compound	space group	system	method	remark	result	lab value
tetragonal Zn4Ag5V	P4/mmm	-	DFT (PBEsol)	without LO-TO splitting	maximum zone-center phonon frequency (no LO-TO splitting) 225 1/cm	-
cubic InCr6P	Pm-3	-	r2SCAN+rVV10	-	DOS within ~0.2 eV of E_F 0.633 states/eV per atom	-
Sr2ZrPt3Sb4	P-4m2	-	HSE12s+SOC	-	DOS within ~0.2 eV of E_F 0.357 states/eV per atom	-
tetragonal Pd5Mg2P2	P4/mmm	-	DFT (PBEsol)	-	bulk elastic modulus 147 GPa	-
Cd5ZnSSe5	P3m1	-	DFT (PBEsol)	-	threshold energy for strong absorption (10 per micrometer) 2.488 eV; reflectance (589 nm) 24.31 %; real part of the complex refractive index at 589 nm 2.896; optical constant k at λ = 589 nm 0.354; real part of the complex refractive index at 193 nm 1.958; optical constant k at λ = 193 nm 2.024	-
tetragonal Ga2NbTa2	P4/mbm	-	PBEsol+DMFT	-	highest long-lived on-site d-electron moment in the paramagnetic (PM) phase 0.059 μ_B; max. instantaneous d moment 1.718 μ_B; ratio of the quasiparticle effective mass to the band mass 1.037	-
monoclinic HfSn3SSe7	Cm	+1% uniaxial strain along [010], other dimensions held	HISS	-	computed lowest direct band-gap energy E_dir 1.195 eV	-
tetragonal Al8Nb	I4/mmm	-	DFT (r2SCAN)	-	DOS within ~0.2 eV of E_F 0.534 states/eV per atom	-
inverse trirutile V2WO6	-	+1.5% uniaxial strain along [100], other dimensions held	hybrid DFT (HSE06)	doubtful	computed energy gap 1.44 eV	-
triclinic C10H12O8	P-1	at 4.5 GPa	DSH	-	computed energy gap 6.62 eV	-
Fe3B	I-42m	-2.4% biaxial strain in the (100) plane	PET-OMat-S (machine-learned potential)	-	mean atomic volume 9.3 Å³ per atom	-
orthorhombic IrTi2WO8	Cmm2	at 10 GPa	DFT (r2SCAN)	-	DOS within ~0.4 eV of E_F 0.208 states/eV per atom	-
trigonal Al4Cu5Pt	P3m1	-1.2% biaxial strain in the (0001) plane	EAM (force field)	-	mean atomic volume 13.8 Å³ per atom	-
TaWMo4CuIr	Pmm2	+3% biaxial strain in the (010) plane	hybrid DFT (HSE06)	-	elastic strain energy 42.36 meV atom⁻¹; ⟨σ_∥⟩ (tension positive) 13.62 GPa	-
rock-salt GaTe	-	-	DFT (LDA)	-	mean atomic volume 23.8 Å³ per atom	GaTe (C2/m): volume = 29.94 Å³/atom (diffraction)
RuPd3	Pm-3m	-	DFT (LDA)	-	E_f 0.20 eV atom⁻¹	-
orthorhombic Ru3B2	Imma	-	DFT (PBEsol)	-	DOS within ~0.2 eV of E_F 0.758 states/eV per atom	-
orthorhombic RhIrMnV	Pmmm	-	optB88-vdW	doubtful	magnetic moment per atom 0.40 Bohr magnetons per atom	-
tetragonal CoCr4Zr	P4/mmm	-	PBEsol+SOC	doubtful	magnetic moment per atom 0.19 Bohr magnetons per atom	-
VAu5Ag2	I4/mmm	-	r2SCAN+rVV10	-	lowest zone-centre optic mode frequency (negative when imaginary) -59.46 1/cm	-
tetragonal ScKSe2	P4/mbm	-	SevenNet-0 (machine-learned potential)	-	mean atomic volume 29.7 Å³ per atom	-
orthorhombic CO2	Pnma	at 4 GPa	r2SCAN+D3(BJ)	doubtful: two programs disagree under rVV10	lowest zone-centre optic mode frequency (negative when imaginary) 65.31 1/cm	-
monoclinic C22H18N2O2S4	P21/c	at 2 GPa	DFT (LDA)	-	mean atomic volume 9.1 Å³ per atom	C22H18N2O2S4 (P21/c) at ambient pressure: volume = 11.51 Å³/atom (298 K, diffraction)
tetragonal InCuSb	I4mm	on the lattice of AgInSb	r2SCAN+SOC	doubtful	⟨v_F⟩ 8.378 10⁵ m/s	-